| Compound | Space group | System | Method | Remark | Result | lab value |
|---|---|---|---|---|---|---|
| ordered InSe0.5S0.5 | No. 187 | - | PBE+D3 | doubtful: it includes the strain energy of another functional's geometry | ΔE_f -0.57 eV per atom | - |
| Sn2GeSiO8 | No. 35 | biaxial ε_∥ = +2%, (001) plane | WC | - | effective mass of electrons 0.20 m0 | - |
| Sn2K2CS | No. 156 | - | DFT-PBEsol | - | theoretical E_g 0.00 eV | - |
| rock-salt AgBr | Fm-3m | - | PET-OMAD-S (machine-learned potential) | - | isotropic shear modulus μ (Hill approximation) 9.37 GPa; VRH-averaged elastic modulus E 26.48 GPa; second-order elastic constant C11 74.31 GPa; second-order elastic constant C12 38.92 GPa; second-order elastic constant C44 5.94 GPa; ν_H 0.413 | shear modulus 8.7 GPa (treated as isotropic solid), Young's modulus 24.7 GPa, C11 56.1 GPa (300 K), C12 33 GPa (rock-salt, single crystal, 300 K), C44 7.28 GPa (rock salt, single crystal), Poisson's ratio 0.401 (treated as isotropic solid) |
| SnHfS4 | - | two-dimensional crystal, in the unit cell of TiSnS4 | DFT-PBE | - | ionization energy 6.36 eV | - |
| ordered Cd0.5Zn0.5O | No. 8 | biaxial ε_∥ = +1.5%, (001) plane | CHGNet 0.3.0 (machine-learned potential) | - | E_strain 2.186 meV per atom; mean in-plane stress (negative in compression) 1.616 GPa | - |
| GeSi5 | No. 156 | +2% biaxial (0001) strain at constant perpendicular cell length | HSE06@PBE | - | theoretical E_g 0.93 eV | - |
| Ti2PbSrO6 | No. 121 | biaxial ε_∥ = -0.5%, (001) plane | DFT-PBEsol | - | theoretical lowest direct bandgap 1.978 eV | - |
| Sn6S5Se | No. 38 | at p = 2 GPa | PET-OMAD-S (machine-learned potential) | - | average volume per atom 22.4 Å³/atom | - |
| TiC3O8 | No. 65 | - | DFT-PBEsol | without LO-TO splitting | maximum zone-center phonon frequency (no LO-TO splitting) 1076 1/cm | - |
| ordered MoS1.5Se0.5 | No. 156 | - | HSE06@PBE | - | theoretical E_g 0.99 eV | MoS1.5Se0.5 (alloy, P63/mmc): optical gap 1.79 eV (1 layer, photoluminescence) |
| VSiO4 | I41md | - | AM05 | - | largest atomic spin magnetic moment 0.773 Bohr magnetons | - |
| Ni3SnPbS2 | R-3m | +3% biaxial strain in the (0001) plane | DFT-PBE | - | unit-cell edge length a 5.693 Å; c 13.58 Å; density ρ 7.400 g/cc; ⟨d_NN⟩ 2.370 Å; minimum first-shell distance around Pb 2.797 Å; maximum first-shell Pb–neighbour separation r_max 2.797 Å | - |
| WVSe2Te2 | No. 156 | in the unit cell of NbWSe2Te2 | PBE+D3(BJ) | - | ⟨d_NN⟩ 2.601 Å; mean bond length between the V site and its 6 nearest neighbours 2.630 Å | - |
| ScGaSi2O7 | No. 5 | - | PW91 | - | theoretical E_g 4.22 eV | - |
| SnCd2SiN4 | No. 7 | - | LAK | - | effective mass of electrons 0.17 m0 | - |
| CdLiPO4 | No. 82 | - | DFT (r2SCAN) | - | theoretical E_g 3.66 eV | - |
| bismuth oxytelluride (Bi2O2Te) | No. 139 | - | PBE+D3(BJ) | - | mean density of states in a window of roughly ±0.2 eV centred on E_F 0.040 states/eV per atom; isotropic shear modulus μ (Hill approximation) 39.45 GPa; VRH-averaged elastic modulus E 101.1 GPa; second-order elastic constant C11 143.3 GPa; second-order elastic constant C12 69.66 GPa; second-order elastic constant C13 46.14 GPa | - |
| Zn3Pt3Ge2 | No. 160 | - | PW91 | - | mean density of states in a window of roughly ±0.2 eV centred on E_F 0.389 states/eV per atom | - |
| wurtzite-derived magnesium germanium nitride | - | biaxial ε_∥ = +2%, (100) plane | DFT (LDA) | - | E_strain 8.442 meV per atom; mean in-plane stress (negative in compression) 5.886 GPa | - |
| Al6GaP7 | No. 8 | - | DFT-PBEsol | - | harmonic mean of the directional hole effective masses 0.324 m0 | - |
| GeBiGaSe4 | I-4m2 | - | PET-OMat-S (machine-learned potential) | - | lowest zone-center optical phonon frequency (negative if imaginary) -118.7 1/cm | - |
| NiMgO2 | No. 12 | biaxial ε_∥ = +0.75%, (001) plane | PET-OMat-S (machine-learned potential) | - | average volume per atom 9.6 Å³/atom | - |
| HfLi8O6 | No. 148 | - | DFT-PBEsol | doubtful | effective mass of electrons 1.48 m0 | - |